r2SCAN meta-GGA run on Cs₂RbAu₃ (P4/mmm) finished: volume = 37.4 Å³/atom
r2SCAN meta-GGA run on KBaInF₆ (P3̄1c) finished: volume = 18.0 Å³/atom
r2SCAN meta-GGA run on MnRhPd₂ (P4/mmm) finished: volume = 14.5 Å³/atom
r2SCAN meta-GGA run on LuOsB₂ (Pnma) finished: volume = 11.9 Å³/atom
r2SCAN meta-GGA run on zinc tantalate (ZnTa₂O₆) (P321) finished: volume = 11.1 Å³/atom [experiment: ZnTa2O6 (Pbcn): volume 11.32 Å³/atom (diffraction)]
r2SCAN meta-GGA run on Sc₄NbRh₅ (P4/mmm) finished: volume = 16.4 Å³/atom
r2SCAN meta-GGA run on TlBi₃F₁₀ (Fm3̄m) finished: volume = 15.6 Å³/atom
r2SCAN meta-GGA run on ScRh₄Al₃ (P4/mmm) finished: volume = 14.0 Å³/atom
r2SCAN meta-GGA run on La₄Ni₃Sn₈ (Pmm2) finished: volume = 24.9 Å³/atom
r2SCAN meta-GGA run on Ba₃AgRu₂O₉ (P3̄m1) finished: volume = 14.0 Å³/atom
r2SCAN+U run on Mn₆TiO₁₂ (P1̄) finished: volume = 10.1 Å³/atom
r2SCAN+rVV10 run on Ca₂TeI₂ (P3̄m1) finished: volume = 37.0 Å³/atom
r2SCAN meta-GGA run on BaAl₂P₂ (P2₁/c) finished: volume = 24.4 Å³/atom
r2SCAN+rVV10 run on NaAm₅Se₈ (I4̄) finished: volume = 24.2 Å³/atom
r2SCAN meta-GGA run on Sr₂IrTaO₆ (Fm3̄m) finished: volume = 12.7 Å³/atom
r2SCAN+rVV10 run on KSnP (R3m) finished: volume = 29.1 Å³/atom